- Hf2SiGeO8 (space group I-4m2, no. 119): mBEEF volume 11.1 Å³ per atom
- scandium platinum silicide ScPt2Si2 (space group I4/mmm, no. 139): PBEsol lowest optical phonon frequency at Γ (imaginary shown as negative) 30.93 cm^-1
- CoIr3Sb4Te4 (space group R3, no. 146), +2.4% biaxial strain in (0001), no Poisson relaxation: HSE03 calculated direct gap Eg,dir 1.234 eV
- Zn4SeSPo2 (space group I-4, no. 82), under uniaxial strain of +1% in the [110] direction: PBEsol elastic strain energy 0.496 meV/atom, uniaxial normal stress (compression negative) 0.618 GPa
- Rb2Ga2SiGe (space group P-6m2), +3% biaxial strain in the (0001) plane: r2SCAN calculated direct gap Eg,dir 0.153 eV
- RbLiCdF6 (space group P312): HSE06 (remark: doubtful: a missing or small moment may come from starting with too little spin, or none) calculated band gap 0.00 eV
- calcium magnesium telluride CaMg2Te3 (space group Cmcm, no. 63): r2SCAN ΔEf -1.23 eV per atom
- Mg-Y-Au compound MgY2Au (space group P4/mmm, no. 123): PBEsol θD^el 233.9 K
- MgZr3C (space group Pm-3m): PBEsol lowest optical phonon frequency at Γ (imaginary shown as negative) 173.4 cm^-1, λ 0.375, mean free path of electrons at 300 K 5.081 nm
- zinc hafnium nitride ZnHfN2 (space group I-42d, no. 122): LDA (remark: doubtful) hole effective mass mh* harmonically averaged over directions 1.366 m₀
- lithium copper gallium selenide LiCuGa2Se4 (space group I-4, no. 82): r²SCAN+D4 conduction-band effective mass 0.16 m₀
- omega-Ta (space group P6/mmm, no. 191): PBEsol volume 18.0 Å³ per atom [measured: Ta (P-421m): volume = 18.44 Å³/atom (295 K, diffraction)]